Task: estimate the Boltzmann equation in r2SCAN result for Li6Zn3Ge3O4N4F4 [I-4] (temperature: 300).
Answer: average lattice thermal conductivity at 300 K from the Boltzmann transport equation with r2SCAN 15.96 W m⁻¹ K⁻¹, lattice thermal conductivity along the least conductive direction at 300 K (r2SCAN) 6.67 W m⁻¹ K⁻¹, κph anisotropy (most conductive over least conductive direction) at T = 300 K in r2SCAN 3.1, mean relative phonon linewidth at 300 K (r2SCAN) 1.0 % and relative coherence contribution to the lattice thermal conductivity at 300 K (BTE, r2SCAN) 2.73 %

Q: What does Boltzmann equation in r2SCAN+rVV10 give for LiBSe₂ [I-42d] (temperature: 300)?
A: The average lattice thermal conductivity at 300 K from the Boltzmann transport equation with r2SCAN is 10.43 W m⁻¹ K⁻¹, the lowest directional κL at 300 K (r2SCAN+vdW) is 10 W m⁻¹ K⁻¹, the anisotropy factor κ_lat(max)/κ_lat(min) at T = 300 K from the BTE with the r2SCAN meta-GGA is 1.12, the mean ratio of phonon line width to phonon frequency at 300 K (DFT-BTE, r2SCAN) is 1.30 % and the relative coherence contribution to the lattice thermal conductivity at 300 K (BTE, r2SCAN) is 2.00 %.

Q: What does Boltzmann equation in r2SCAN give for K₂CdZn₂GeTe₆ [C2/c] (temperature: 300)?
A: The average lattice thermal conductivity at 300 K from the Boltzmann transport equation with r2SCAN is 0.28 W m⁻¹ K⁻¹, the minimum over directions of the lattice thermal conductivity κl at 300 K from r2SCAN Boltzmann transport is 0.18 W m⁻¹ K⁻¹, the anisotropy factor κ_lat(max)/κ_lat(min) at T = 300 K from the BTE with the r2SCAN meta-GGA is 1.83, the mean relative phonon linewidth at 300 K (r2SCAN) is 6.9 % and the proportion of the phonon thermal conductivity due to interband tunnelling at 300 K in r2SCAN is 57 %.

Task: estimate the Boltzmann equation in r2SCAN result for β-cristobalite-type germanium dioxide [I-42d] (temperature: 300, grain: 20).
Answer: average lattice thermal conductivity at 300 K from the Boltzmann transport equation with r2SCAN 10.58 W m⁻¹ K⁻¹, minimum over directions of the lattice thermal conductivity κl at 300 K from r2SCAN Boltzmann transport 7.92 W m⁻¹ K⁻¹, anisotropy factor κ_lat(max)/κ_lat(min) at T = 300 K from the BTE with the r2SCAN meta-GGA 1.50, mean ratio of phonon line width to phonon frequency at 300 K (DFT-BTE, r2SCAN) 1.61 %, relative coherence contribution to the lattice thermal conductivity at 300 K (BTE, r2SCAN) 1.85 % and isotropically averaged lattice contribution to the thermal conductivity for a crystallite size of 20 nm at 300 K (DFT, r2SCAN) 4.7 W m⁻¹ K⁻¹
In the lab, GeO2 (P42/mnm) shows a thermal conductivity of 52.9 W/(m K) (film, 1100 nm, along c, 300 K, time-domain thermoreflectance).

Task: estimate the Boltzmann equation in r2SCAN+rVV10 result for Zn₂AsI [Pna2₁] (temperature: 300).
Answer: average lattice thermal conductivity at 300 K from the Boltzmann transport equation with r2SCAN 0.85 W m⁻¹ K⁻¹, minimum over directions of the lattice thermal conductivity κl at 300 K from r2SCAN Boltzmann transport 0.82 W m⁻¹ K⁻¹, anisotropy factor κ_lat(max)/κ_lat(min) at T = 300 K from the BTE with the r2SCAN meta-GGA 1.05, mean relative phonon linewidth at 300 K (dispersion-corrected r2SCAN) 4.9 % and relative coherence contribution to the lattice thermal conductivity at 300 K (dispersion-corrected r2SCAN) 31 %

Task: estimate the Boltzmann equation in r2SCAN+rVV10 result for ordered W₀.₅Mo₀.₅I₂ [Cmc2₁] (temperature: 300).
Answer: average lattice thermal conductivity at 300 K from the Boltzmann transport equation with r2SCAN 0.70 W m⁻¹ K⁻¹, minimum over directions of the lattice thermal conductivity κl at 300 K from r2SCAN Boltzmann transport 0.40 W m⁻¹ K⁻¹, anisotropy factor κ_lat(max)/κ_lat(min) at T = 300 K from the BTE with the r2SCAN meta-GGA 2.25, mean ratio of phonon line width to phonon frequency at 300 K (DFT-BTE, r2SCAN) 1.68 % and relative coherence contribution to the lattice thermal conductivity at 300 K (BTE, r2SCAN) 6.96 %

Task: estimate the Boltzmann equation in r2SCAN+rVV10 result for VO(AsO4) [P4/n] (temperature: 300).
Answer: average lattice thermal conductivity at 300 K from the Boltzmann transport equation with r2SCAN 9.11 W m⁻¹ K⁻¹, lowest directional κL at 300 K (r2SCAN+vdW) 4.16 W m⁻¹ K⁻¹, anisotropy factor κ_lat(max)/κ_lat(min) at T = 300 K from the BTE with the r2SCAN meta-GGA 2.78, mean relative phonon linewidth at 300 K (dispersion-corrected r2SCAN) 1.5 % and relative coherence contribution to the lattice thermal conductivity at 300 K (BTE, r2SCAN) 3.75 %

Task: estimate the Boltzmann equation in r2SCAN+rVV10 result for hexagonal antiperovskite Ba₃SbN [P6₃/mmc] (temperature: 300).
Answer: average lattice thermal conductivity at 300 K from the Boltzmann transport equation with r2SCAN 1.45 W m⁻¹ K⁻¹, minimum over directions of the lattice thermal conductivity κl at 300 K from r2SCAN Boltzmann transport 0.87 W m⁻¹ K⁻¹, anisotropy factor κ_lat(max)/κ_lat(min) at T = 300 K from the BTE with the r2SCAN meta-GGA 3.03, mean ratio of phonon line width to phonon frequency at 300 K (DFT-BTE, r2SCAN) 4.62 % and relative coherence contribution to the lattice thermal conductivity at 300 K (BTE, r2SCAN) 9.16 %